Calculated properties

- ScAlS2Se (P2/m): DFT (PBEsol) (remark: without LO-TO splitting) highest zone-center phonon 431 cm⁻¹
- L12 LuAl3, same cell size and shape as LuGa3: PW91 density of states within about 0.2 eV of the Fermi level 0.352 states/eV per atom
- HgCu4S3Se2 (Cm, monoclinic): DFT-LDA density of states within about 0.2 eV of the Fermi level 0.731 states/eV per atom
- Ti2Si3C5 (R3m, rhombohedral), under biaxial strain of +1.5% in the (0001) plane: DFT (PBE) calculated band gap 1.09 eV
- rhombohedral aluminum carbide (R-3m, rhombohedral): AM05 formation energy -0.02 eV per atom; vs measured: formation enthalpy = -50 kcal/mol
- YCo9Al2 (I41/amd, tetragonal): DFT (PBE) volume 12.7 Å³ per atom
- NiFe (R-3m, rhombohedral): DFT (PBE) density of states within about 0.2 eV of the Fermi level 0.901 states/eV per atom, mean Fermi velocity 3.457 10⁵ m/s, spin polarisation near the Fermi level -44.91 %, largest spin moment on one atom 2.383 μB; vs measured: Fe0.5Ni0.5 (alloy, Fm-3m): ordered moment = 2.54 μB (single crystal, for Fe, 300 K, disordered, neutron scattering)
- C (carbon), 2D form, isotropic in-plane strain of +3%: DFT (PBE) energy relative to the unstrained cell 55.33 meV/atom, mean in-plane stress, positive in tension 10.27 N/m
- ZnCuO2 (P4/mmm), on the lattice of ZnCdO2: DFT (PBEsol) magnetic moment 0.00 μB per atom
- Co3Ge2Se2 (R-3m), +2.4% uniaxial strain along [0001]: PET-OMat-S (machine-learned potential) energy relative to the unstrained cell 2.916 meV/atom, uniaxial stress, positive in tension 2.448 GPa
- NbWTe4 (P-6m2, hexagonal), under uniaxial strain of +0.5% in the [1-100] direction: rev-vdW-DF2 volume 26.1 Å³ per atom
- AlVAs2Br2 (I-4m2), +2% biaxial strain in the (001) plane: DFT (PBEsol) (remark: doubtful) volume 22.6 Å³ per atom
- Ba2Hf2N3F3 (P-4m2, tetragonal): DFT (PBE) density 7.622 g/cm³, mean distance to the nearest neighbour 2.302 Å, lattice constant a 4.251 Å, lattice constant c 8.807 Å, mean distance from the Hf site to its 6 nearest neighbours 2.167 Å
- MgGeN2 (magnesium germanium nitride) (P21/c, monoclinic), (010)-plane biaxial strain: +2%, cell clamped out of plane: hybrid DFT (HSE06) calculated smallest direct gap 3.456 eV; vs measured: MgGeN2 (Pna21): band gap = 4.28 eV (film, optical transmittance)
- IrPd2Au3 (C2/m): PET-OMAD-S (machine-learned potential) (remark: without LO-TO splitting) highest zone-center phonon 194 cm⁻¹
- ordered In0.5Ga0.5Se0.75Te0.25 (P3m1, trigonal): MACE-MPA-0+D3(BJ) (machine-learned potential) lowest optical phonon at the zone centre (negative if imaginary) 21.18 cm⁻¹
- Pt3CoSi4 (Pm): PET-OMat-S (machine-learned potential) shear modulus (Hill average) 75.44 GPa, Young's modulus (Hill average) 198.7 GPa
- fcc platinum: DFT (PBE) volume 15.6 Å³ per atom; vs measured: volume = 15.09 Å³/atom (diffraction)
- Al2BN3 (P3m1, trigonal), under an applied pressure of 4 GPa: mBJ electron effective mass 0.40 electron masses
- Ba2SrPbHf4O12 (I4/mmm, tetragonal): DFT (PBE) calculated band gap 3.74 eV
- MoZn3 (Pm-3m, cubic): DFT (PBE) (remark: without LO-TO splitting) highest zone-center phonon 239 cm⁻¹
- TaTiN2 (P-6, hexagonal): PBE+rVV10L (remark: doubtful: it includes the strain energy of another functional's geometry) formation energy -1.41 eV per atom
- ordered Ga0.8Al0.2As (I-4, tetragonal), under biaxial strain of -2.4% in the (001) plane: r²SCAN+rVV10 electron effective mass 0.07 electron masses
- Ga2TeSe (R3m), +0.75% uniaxial strain along [1-100]: PBE+D3(BJ) lowest optical phonon at the zone centre (negative if imaginary) 49.28 cm⁻¹
- half-Heusler VFeSb, same cell size and shape as NbFeSb: DFT-LDA lowest optical phonon at the zone centre (negative if imaginary) 174.3 cm⁻¹
- CrSBr (chromium sulfide bromide), 2D form: hybrid DFT (HSE06) electron affinity 4.79 eV
- InS (indium monosulfide), 2D form, isotropic in-plane strain of -1%: HSE06@PBE ionization energy 6.18 eV
- LuYAl2O6 (R32), at 6 GPa: DFT (PBE) volume 10.0 Å³ per atom
- RuTaO4 (Cmmm, orthorhombic): MACE-MPA-0 (machine-learned potential) lowest optical phonon at the zone centre (negative if imaginary) -72.39 cm⁻¹
- Ba4BiAs (Cmcm), +1.5% biaxial strain in the (100) plane: WC density of states within about 0.4 eV of the Fermi level 0.553 states/eV per atom, energy relative to the unstrained cell 3.891 meV/atom, mean in-plane stress, positive in tension 1.020 GPa
- rhombohedral CsGeCl3 (R3m): DFT (PBE) (remark: without LO-TO splitting) highest zone-center phonon 226 cm⁻¹; vs measured: highest zone-centre phonon = 237 cm⁻¹ (powder, unpolarised Raman)
- SnSi3O8 (C2): DFT (r2SCAN) calculated band gap 4.16 eV